First-principles data

1. Cu2CoSnS4 [I-42m]: PBE magnetic moment 0.4 μB per atom
2. 8H-ZnS, -3% biaxial (0001) strain at constant perpendicular cell length: Stillinger-Weber (force field) energy relative to the unstrained cell 28.55 meV/atom, mean in-plane stress, positive in tension -9.788 GPa
3. CdHgS2 [P3m1]: MACE-MPA-0+D3(BJ) (machine-learned potential) lowest optical phonon at the zone centre (negative if imaginary) 26.97 cm⁻¹
4. Sr2ScTaO6 [C2/c]: PBEsol volume 13 Å³ per atom
5. NaCl-type CsI, (001)-plane biaxial strain: -1.5%: r2SCAN electron effective mass 0.35 electron masses; vs measured: unstrained CsI (CsCl type, Pm-3m): electron mass 0.42 m_e (band mass, not polaron mass)
6. CdZnSn2O6 [R3], uniaxial strain ε = +1.5% along [0001]: PBEsol electron effective mass 0.18 electron masses
7. CdZnS2 [P-4m2]: PBEsol shear modulus (Hill average) 24.43 GPa, Young's modulus (Hill average) 65.66 GPa, elastic constant C11 109.1 GPa, elastic constant C12 38.33 GPa, elastic constant C13 60.95 GPa
8. Ti2CO [R-3m], (11-20)-plane biaxial strain: +1%: LDA density of states within about 0.2 eV of the Fermi level 0.422 states/eV per atom
9. AuCuSn2 [P-3m1], uniaxial strain ε = +2.4% along [0001]: PET-OMat-S (machine-learned potential) volume 22 Å³ per atom
10. B2 FeRh [Pm-3m]: AM05 density of states within about 0.2 eV of the Fermi level 0.970 states/eV per atom, mean Fermi velocity 3.107 10⁵ m/s, spin polarisation near the Fermi level -75.50 %, largest spin moment on one atom 3.162 μB; vs measured: ordered moment 3.1 μB (ordered, for Fe, ferromagnetic phase, approximate)
11. ZrMoN2 [P-6m2]: MACE-MPA-0 (machine-learned potential) elastic constant C44 95.56 GPa, Poisson's ratio (Hill average) 0.332, longitudinal speed of sound in a polycrystal 7.739 km/s, transverse speed of sound in a polycrystal 3.885 km/s, elastic Debye temperature 579.3 K
12. FeB-type YNi, (001)-plane biaxial strain: -1.6%: PBEsol longest distance from Y to its first shell of neighbours 2.975 Å, strain normal to the (001) plane 2.061 %
13. NaY2Zn8In [Pmm2], uniaxial strain ε = -0.8% along [001]: CHGNet 0.3.0 (machine-learned potential) energy relative to the unstrained cell 0.114 meV/atom, uniaxial stress, positive in tension -0.239 GPa
14. YTaO4 [P-4m2]: rev-vdW-DF2 calculated smallest direct gap 2.857 eV; vs measured: YTaO4 (C2/c): band gap 5.0 eV (transmittance)
15. MoVSeTe3 [P3m1]: rev-vdW-DF2 formation energy -0.4 eV per atom
16. ZnO, (0001)-plane biaxial strain: -1.5%: rigid-ion Morse (force field) volume 11 Å³ per atom; vs measured: unstrained ZnO (P63mc): volume 11.90 Å³/atom (293 K, diffraction)
17. MoSi2-type Hf2Cu [I4/mmm], +1.6% biaxial (001) strain at constant perpendicular cell length: SevenNet-l3i5 (machine-learned potential) energy relative to the unstrained cell 7.144 meV/atom, mean in-plane stress, positive in tension 3.712 GPa
18. MgO: HSE03 calculated smallest direct gap 6.159 eV; vs measured: band gap 7.8 eV (rock-salt, approximate)
19. YAlO3 [Pnma], uniaxial strain ε = +2% along [001]: PBE calculated band gap 5.6 eV
20. Cd2SnGeO6 [R3]: PBE lattice constant a 5.388 Å, lattice constant c 15.19 Å, density 6.681 g/cm³, mean distance to the nearest neighbour 2.021 Å, shortest distance from Sn to its first shell of neighbours 2.075 Å, longest distance from Sn to its first shell of neighbours 2.129 Å
21. TlGaSeTe [P4mm]: PBEsol formation energy -0.1 eV per atom
22. InAlO3 [P63/mmc], using the InGaO3 cell parameters: HSE06 calculated band gap 3.2 eV
23. InGa2AlO6 [Cm]: PBEsol electron effective mass 0.25 electron masses
24. orthorhombic-I HfO2, (100)-plane biaxial strain: -0.8%: HSE06@PBE calculated band gap 5.9 eV; vs measured: unstrained HfO2 (monoclinic, P21/c): band gap 6.0 eV (approximate)